DFT results

Q: What does RPBE give for Fe4Cr3TiS8 (space group P-3m1, #164) (remark: not the ground state; doubtful: the average over energy may be far from the value at the Fermi level itself, and can even change the other way)?
A: The spin polarization ratio near the Fermi energy is -76.73 %.

Task: estimate the DFT-PBEsol result for In substituting for Cd in SrCdPI (space group Pmm2) (1 in 8).
Answer: unit-cell parameter a 4.508 Å, unit cell dimension b 4.962 Å, cell length c 6.913 Å, average nearest-neighbor distance at the 2-coordinate dopant site 2.543 Å and atomic volume change ΔΩ/Ω0 0.518 %

Q: What does PET-OMAD-S (machine-learned potential) give for NbSiC2 (space group R3m, #160)?
A: The shear modulus (VRH average) is 76.52 GPa, the Young's modulus (Voigt–Reuss–Hill average) is 203.2 GPa, the elastic stiffness coefficient c11 is 331.8 GPa, the elastic stiffness coefficient c12 is 103.6 GPa, the elastic stiffness coefficient c13 is 132.9 GPa and the elastic stiffness coefficient c33 is 373.5 GPa.

Q: What does DFT-PBEsol give for C14 Mg2Ca?
A: The volume is 28 Å³ per atom.
Experiment gives it a volume of 28.62 Å³/atom (diffraction).

Q: What does DFT-PBE give for a dhcp Al(0001) slab (4.7 Å thin film)?
A: The surface energy per unit area is 0.8 J m⁻².
In experiments on Al (fcc, Fm-3m), the mean surface energy is 1.169 J/m² (polycrystal, ultrasonic measurement).

Task: estimate the EAM (force field) result for the (110) surface of B2 NiAl (space group Pm-3m) (4.0 Å film).
Answer: surface energy per unit area 1.9 J m⁻²

Q: What does PBEsol+D3 give for the neutral Va_Ge defect (site 2 of 3) in ordered Ge1.5Si1.5N4 (space group Pm, #6) (relative to the pure elements, supercell of 28 atoms) (remark: doubtful: it includes the strain energy of another functional's geometry)?
A: The E_f is 8.8 eV.

Q: What does DFT-PBEsol give for Ta2O5 (space group Pmmn)?
A: The volume is 14 Å³ per atom.
When Ta2O5 (Pmmm) is measured, the volume is 12.73 Å³/atom (diffraction).